Simulation summary

HSE06 predicts that RbMgVCl6 (C2) has a maximum absolute local magnetic moment on V (atomic-sphere integration) of 1.75 Bohr magnetons.
HSE06 predicts that RbCaTiCl6 (C2/c) has a maximum absolute local magnetic moment on Ti (atomic-sphere integration) of 0.83 Bohr magnetons.
HSE06 predicts that Ruddlesden-Popper Fe2Sr3O6 has a maximum absolute local magnetic moment on Fe (atomic-sphere integration) of 3.78 Bohr magnetons and a maximum absolute local magnetic moment on O (atomic-sphere integration) of 0.20 Bohr magnetons.
HSE06 gives cubic Ta4AlTe8 (F-43m, cubic) a maximum absolute local magnetic moment on Ta (atomic-sphere integration) of 0.14 Bohr magnetons.
HSE06 predicts that triclinic CrW3P6O24 (P1, triclinic) has a maximum absolute local magnetic moment on Cr (atomic-sphere integration) of 2.44 Bohr magnetons and a maximum absolute local magnetic moment on W (atomic-sphere integration) of 0.43 Bohr magnetons.
HSE06 gives tetragonal HfAg4F10 (I4/m, tetragonal) a maximum absolute local magnetic moment on Ag (atomic-sphere integration) of 0.35 Bohr magnetons and a maximum absolute local magnetic moment on F (atomic-sphere integration) of 0.19 Bohr magnetons.
HSE06 predicts that orthorhombic SnAuCoSe3 (Cmcm, orthorhombic) has a maximum absolute local magnetic moment on Co (atomic-sphere integration) of 0.95 Bohr magnetons.
HSE06 gives tetragonal Sn2MnO6 (P42/mnm, tetragonal) a maximum absolute local magnetic moment on Mn (atomic-sphere integration) of 2.68 Bohr magnetons.
HSE06 predicts that monoclinic Th3YO8 (C2/m, monoclinic) has a maximum absolute local magnetic moment on O (atomic-sphere integration) of 0.46 Bohr magnetons.
HSE06 predicts that monoclinic VMnCa2O6 (P21/m, monoclinic) has a maximum absolute local magnetic moment on Mn (atomic-sphere integration) of 3.24 Bohr magnetons.
HSE06 predicts that monoclinic PdMg2Li3O6 (C2/m, monoclinic) has a maximum absolute local magnetic moment on Pd (atomic-sphere integration) of 0.30 Bohr magnetons and a maximum absolute local magnetic moment on O (atomic-sphere integration) of 0.11 Bohr magnetons.
HSE06 predicts that hexagonal Ir2MgBa3O9 (P63/mmc, hexagonal) has a maximum absolute local magnetic moment on Ir (atomic-sphere integration) of 0.69 Bohr magnetons and a maximum absolute local magnetic moment on O (atomic-sphere integration) of 0.17 Bohr magnetons.
HSE06 predicts that triclinic CrCu2Cl6 (P-1, triclinic) has a maximum absolute local magnetic moment on Cr (atomic-sphere integration) of 2.77 Bohr magnetons and a maximum absolute local magnetic moment on Cu (atomic-sphere integration) of 0.35 Bohr magnetons.
Experiment gives Mo2Cu3O9 (Pnma) an ordered moment of 0.74 μB (for Cu, the largest of the copper sites' moments, at 1.6 K, by neutron diffraction, on a powder). HSE06 predicts that orthorhombic Mo2Cu3O9 (Pnma, orthorhombic) has a maximum absolute local magnetic moment on Cu (atomic-sphere integration) of 0.77 Bohr magnetons and a maximum absolute local magnetic moment on O (atomic-sphere integration) of 0.16 Bohr magnetons.
HSE06 predicts that monoclinic MnAgNaCl6 (C2, monoclinic) has a maximum absolute local magnetic moment on Mn (atomic-sphere integration) of 3.73 Bohr magnetons and a maximum absolute local magnetic moment on Ag (atomic-sphere integration) of 0.42 Bohr magnetons.
HSE06 predicts that tetragonal CuLa2BaS5 (I4/mcm, tetragonal) has a maximum absolute local magnetic moment on Cu (atomic-sphere integration) of 0.31 Bohr magnetons and a maximum absolute local magnetic moment on S (atomic-sphere integration) of 0.10 Bohr magnetons.
HSE06 gives orthorhombic PaI5Br (Imm2, orthorhombic) a maximum absolute local magnetic moment on Pa (atomic-sphere integration) of 0.18 Bohr magnetons.
HSE06 gives monoclinic IrAgTlF6 (C2, monoclinic) a maximum absolute local magnetic moment on Ir (atomic-sphere integration) of 0.54 Bohr magnetons.
HSE06 predicts that monoclinic Mg2Ag4F9 (C2/c, monoclinic) has a maximum absolute local magnetic moment on Ag (atomic-sphere integration) of 0.23 Bohr magnetons.
HSE06 predicts that hexagonal MoTaSe4 (P-6m2, hexagonal) has a maximum absolute local magnetic moment on Ta (atomic-sphere integration) of 0.36 Bohr magnetons.
HSE06 gives Ba2MnRuO6 (I4/mmm) a maximum absolute local magnetic moment on Mn (atomic-sphere integration) of 3.29 Bohr magnetons, a maximum absolute local magnetic moment on Ru (atomic-sphere integration) of 1.59 Bohr magnetons and a maximum absolute local magnetic moment on O (atomic-sphere integration) of 0.20 Bohr magnetons.
HSE06 predicts that tetragonal CrZnSi4O10 (P4/ncc, tetragonal) has a maximum absolute local magnetic moment on Cr (atomic-sphere integration) of 3.12 Bohr magnetons.
HSE06 gives Cs2Ni3CoF12 (C2/m) a maximum absolute local magnetic moment on Co (atomic-sphere integration) of 3.21 Bohr magnetons and a maximum absolute local magnetic moment on Ni (atomic-sphere integration) of 1.52 Bohr magnetons.
HSE06 predicts that Li3CoMnO5 (C2/m) has a maximum absolute local magnetic moment on Mn (atomic-sphere integration) of 2.62 Bohr magnetons.